Simulation summary

Na₂YAgI₅Br in P1, triclinic; PBEsol; shear modulus (Hill average): 4.31 GPa; Young's modulus (Hill average): 11.54 GPa; highest zone-centre vibration of the computed cell: 191.4 cm⁻¹; Poisson's ratio (Hill average): 0.339; longitudinal speed of sound in a polycrystal: 2.015 km/s; transverse speed of sound in a polycrystal: 0.996 km/s
potassium tetrathiophosphate in I4̄3m, cubic; AM05; volume: 28.2 Å³ per atom [experimental value: K3PS4 (Pnma): volume = 26.93 Å³/atom (diffraction)]
Zr₂AgIn in Pmm2, orthorhombic; LDA; energy of formation: -0.23 eV per atom
ScAgO2 in P63/mmc, +1% biaxial strain in the (0001) plane; PET-OMAD-S (machine-learned potential); energy relative to the unstrained cell: 1.907 meV/atom; mean in-plane stress, positive in tension: 2.217 GPa
LaBr2I in R-3m; LDA; energy of formation: -2.05 eV per atom
NaBe₄As₃ in P4/mmm, tetragonal; mBJ; hole mass (harmonic mean over directions): 0.354 m_e
Sc6Sn2SiTe3 in C2/m, at 1 GPa; vdW-DF3-opt2; density of states within about 0.4 eV of the Fermi level: 0.316 states/eV per atom
ordered Sr₀.₂₅Ca₀.₇₅S in P4/mmm, tetragonal; PET-OMat-S (machine-learned potential); lowest optical phonon at the zone centre (negative if imaginary): 74.26 cm⁻¹
SrNiGeZn2 in Cmcm; PBEsol; lowest optical phonon at the zone centre (negative if imaginary): 33.48 cm⁻¹
Pb5Ge2Si3 in Imm2, on the lattice of Sn5Ge2Si3; LDA; calculated band gap: 0.00 eV
RuAl₃ in Pm3̄n, cubic; TM; density of states within about 0.2 eV of the Fermi level: 0.368 states/eV per atom
Ba₆ZrSe₂S₆ in Fm3̄m, cubic; vdW-DF3-opt1; energy of formation: -2.10 eV per atom